First-principles data

Formula	Space group	Method	Result	experimental value
Na2Ti2Sb2O	I4/mmm	LDA	longitudinal speed of sound 4.09 km/s; transverse speed of sound 1.67 km/s; Debye temperature 193 K	Debye temperature = 209 K (calorimetric, low-temperature heat capacity fit)
monoclinic Cu2GeS3	Cc	PBEsol	longitudinal speed of sound 5.42 km/s; transverse speed of sound 2.82 km/s; Debye temperature 355 K	longitudinal speed of sound = 5.66 km/s (298 K, ultrasonic), Debye temperature = 254 K (300 K)
rhombohedral Sb2Te3	R-3m	r2SCAN	longitudinal speed of sound 2.59 km/s; transverse speed of sound 1.55 km/s; Debye temperature 147 K	longitudinal speed of sound = 2.95 km/s (polycrystal, 300 K, resonant ultrasound), transverse speed of sound = 1.75 km/s (polycrystal, 300 K, resonant ultrasound), Debye temperature = 160 K
YAuGe	P63mc	PBEsol	longitudinal speed of sound 4.23 km/s; transverse speed of sound 2.32 km/s; Debye temperature 282 K	Debye temperature = 289 K (calorimetric, T^3 term of the low-temperature specific heat)
Ba2BiFeS5	Pnma	PBE	longitudinal speed of sound 3.35 km/s; transverse speed of sound 1.92 km/s; Debye temperature 208 K	-
rock-salt NaF	Fm-3m	revPBE	longitudinal speed of sound 5.35 km/s; transverse speed of sound 3.20 km/s; Debye temperature 439 K	longitudinal speed of sound = 5.67 km/s (298 K), transverse speed of sound = 3.33 km/s (isotropic speed), Debye temperature = 492 K (NaCl structure, from elastic constants, near 0 K)
YNiSi3	Cmmm	r2SCAN+D3	longitudinal speed of sound 7.38 km/s; transverse speed of sound 4.49 km/s; Debye temperature 585 K	Debye temperature = 466 K (orthorhombic Cmmm, single crystal, calorimetric, thermal relaxation calorimetry)
NdAlGe	I41md	PBEsol	longitudinal speed of sound 5.10 km/s; transverse speed of sound 3.06 km/s; Debye temperature 360 K	-
CuFeS2	I-42d	LDA	longitudinal speed of sound 4.62 km/s; transverse speed of sound 2.07 km/s; Debye temperature 275 K	longitudinal speed of sound = 4.72 km/s (tetragonal chalcopyrite, ceramic, 300 K, ultrasonic 5 MHz transducer), transverse speed of sound = 2.536 km/s (tetragonal chalcopyrite, ceramic, 300 K, ultrasonic 5 MHz transducer), Debye temperature = 319 K (tetragonal chalcopyrite, ceramic, 300 K, from elastic constants, derived from ultrasonic sound velocities)
CsCl-type TmCd	Pm-3m	rVV10	longitudinal speed of sound 3.27 km/s; transverse speed of sound 1.72 km/s; Debye temperature 189 K	-
antifluorite Mg2Ge	Fm-3m	r2SCAN	longitudinal speed of sound 6.25 km/s; transverse speed of sound 3.99 km/s; Debye temperature 469 K	Debye temperature = 492 K (single crystal, from elastic constants)
A15 Nb3Ge	-	RPBE	longitudinal speed of sound 5.35 km/s; transverse speed of sound 2.54 km/s; Debye temperature 328 K	longitudinal speed of sound = 5.78 km/s (300 K), transverse speed of sound = 2.9 km/s (300 K), Debye temperature = 302 K (calorimetric, crystalline, low-temperature limit)
marcasite-type FeSe2	Pnnm	optB88-vdW	longitudinal speed of sound 5.83 km/s; transverse speed of sound 3.59 km/s; Debye temperature 458 K	Debye temperature = 366 K (calorimetric)
PbTaSe2	P-6m2	RPBE	longitudinal speed of sound 3.05 km/s; transverse speed of sound 1.59 km/s; Debye temperature 168 K	Debye temperature = 161 K (from the low-temperature heat capacity, on a single crystal)
InSb	-	r2SCAN+D3	longitudinal speed of sound 3.66 km/s; transverse speed of sound 2.01 km/s; Debye temperature 203 K	longitudinal speed of sound = 3.59 km/s (293 K), transverse speed of sound = 1.91 km/s (293 K), Debye temperature = 203 K (referred to 0 K)
Mo3Sb7	Im-3m	AM05	longitudinal speed of sound 4.80 km/s; transverse speed of sound 2.61 km/s; Debye temperature 311 K	Debye temperature = 283 K (polycrystal, calorimetric, relaxation calorimetry)
Al	Fm-3m	PBE+D3	longitudinal speed of sound 7.00 km/s; transverse speed of sound 3.66 km/s; Debye temperature 486 K	longitudinal speed of sound = 6.42 km/s (polycrystal, 295 K), transverse speed of sound = 3.111 km/s (298 K, quasi-isotropic), Debye temperature = 395 K (approximate value)
LaCoGe3	I4mm	revPBE	longitudinal speed of sound 4.71 km/s; transverse speed of sound 2.69 km/s; Debye temperature 332 K	-
α-Sm	-	vdW-DF-cx	longitudinal speed of sound 3.03 km/s; transverse speed of sound 1.76 km/s; Debye temperature 183 K	longitudinal speed of sound = 2.875 km/s (293 K), transverse speed of sound = 1.618 km/s (293 K), Debye temperature = 166 K (rhombohedral, mean value)
LaIn3	Pm-3m	optB88-vdW	longitudinal speed of sound 3.43 km/s; transverse speed of sound 1.89 km/s; Debye temperature 208 K	Debye temperature = 168.5 K (calorimetric, from lattice specific heat above 20 K)
β-pyrochlore CsOs2O6	-	rev-vdW-DF2	longitudinal speed of sound 5.77 km/s; transverse speed of sound 3.35 km/s; Debye temperature 451 K	Debye temperature = 232 K (β-pyrochlore)
Mo2BC	Cmcm	LDA	longitudinal speed of sound 8.40 km/s; transverse speed of sound 4.81 km/s; Debye temperature 736 K	Debye temperature = 529 K (orthorhombic, polycrystal, calorimetric, computed per mole of Mo atoms, not per all atoms)
beta-brass (CuZn)	-	r2SCAN	longitudinal speed of sound 4.68 km/s; Debye temperature 282 K	Debye temperature = 291 K (calorimetric, specific heat below 4.2 K)
tetragonal TlInTe2	I4/mcm	BEEF-vdW	longitudinal speed of sound 2.24 km/s; transverse speed of sound 1.27 km/s; Debye temperature 126 K	Debye temperature = 148 K (TlSe type)